Calculated properties

compound	symmetry	case	functional	remark	result	experimental value
B19 TiAu	-	-	HSE	doubtful: the average over energy may be far from the value at the Fermi level itself, and can even change the other way	average DOS within approximately ±0.2 eV of the Fermi level 0.509 states/eV per atom	-
B6N2P2SbAs	P1	-	r²SCAN-L	-	harmonic mean of the directional hole effective masses 0.469 m0	-
ZrGeO4	Cmmm	-	SevenNet-0 (machine-learned potential)	-	modulus of rigidity (Hill average) 96.60 GPa; Hill-averaged Young's modulus 248.9 GPa; ν_VRH 0.288; longitudinal wave velocity of the polycrystalline aggregate 7.694 km/s; transverse elastic wave velocity in the polycrystal 4.197 km/s; elastic Debye temperature θ_D 617.5 K	-
Ti2VMo2	R-3m	-	optB88-vdW	-	volume 15.4 Å^3/atom	-
Mg4Ga4P3N	I4mm	-	r²SCAN	-	density 3.762 g/cm^3; mean nearest-neighbour distance 2.268 Å; cell length a 5.067 Å; lattice constant c 16.61 Å; mean N NN distance 1.859 Å; mean P NN distance 2.298 Å	-
CoMn	Pm-3m	-	HSE	-	magnetic moment per atom 2.88 μB/atom	-
Ti2IrAl3	R-3m	-	GGA-PBEsol	-	lowest ω_opt(Γ) (< 0 if imaginary) 95.33 cm⁻¹	-
Mg3CdTe2S2	Cmm2	-	r²SCAN	-	density 3.702 g/cm^3; mean nearest-neighbour distance 2.576 Å; cell length a 8.638 Å; lattice constant b 8.665 Å; lattice constant c 6.049 Å; average distance from Te to its 4 nearest neighbors 2.764 Å	-
SeS2	P1	-	HSE06+D3	-	lowest ω_opt(Γ) (< 0 if imaginary) 34.58 cm⁻¹	-
Ca6Te2Se3	C2/m	-	GGA-PBEsol	-	lowest ω_opt(Γ) (< 0 if imaginary) 67.21 cm⁻¹	-
SnZnTe2	R3m	at 1 GPa	HSE	-	calculated E_g (direct) 0.681 eV	-
Ga2AlNP2	I-4m2	-	MS-PBEl	doubtful: the cell isn't fully relaxed	ΔE_f -0.31 eV atom⁻¹	-
MoSe3	P6_322	-	DFT-LDA	-	average DOS within approximately ±0.2 eV of the Fermi level 0.751 states/eV per atom	-
Sc2Pd2PBiO2	P4mm	-	HSE	-	calculated band gap E_g 0.00 eV	-
Sn2Si3	Cm	-	AM05	-	average DOS within approximately ±0.4 eV of the Fermi level 0.098 states/eV per atom	-
Li2AuI	Fm-3m	-	SevenNet-l3i5 (machine-learned potential)	without LO-TO splitting	highest optical phonon frequency at Γ 140 cm⁻¹	-
Rb2SrIn	P4/mmm	-	DFT-LDA	doubtful	average DOS within approximately ±0.2 eV of the Fermi level 1.290 states/eV per atom; average Fermi velocity 2.502 10⁵ m/s	-
W3MoS3Se5	P3m1	biaxial ε_∥ = +2%, (0001) plane	GFN1-xTB (tight binding)	doubtful: it relaxed to a cell whose proportions differ from the given one's by over 8%	volume 18.9 Å^3/atom	-
Ba3SrTa2O9	P-3m1	+2% biaxial strain in the (0001) plane	rVV10	-	calculated band gap E_g 3.30 eV	-
B2PAs	P-4m2	-	GFN1-xTB (tight binding)	-	calculated E_g (direct) 1.609 eV	-
Rb4KH5	R-3m	-	r²SCAN	-	volume 26.1 Å^3/atom	-
Ta2Nb2Ru	I4/mmm	-	HSE	-	calculated band gap E_g 0.00 eV	-
tetragonal SrTiO3	-	+1% strain applied along the [100] axis	PET-MAD-S 1.6 (machine-learned potential)	-	volume 12.0 Å^3/atom	unstrained SrTiO3 (I4/mcm): volume = 11.84 Å³/atom (diffraction)
B33 NiTi	Cmcm	-1% biaxial strain in the (001) plane	r²SCAN	without LO-TO splitting	highest optical phonon frequency at Γ 261 cm⁻¹	-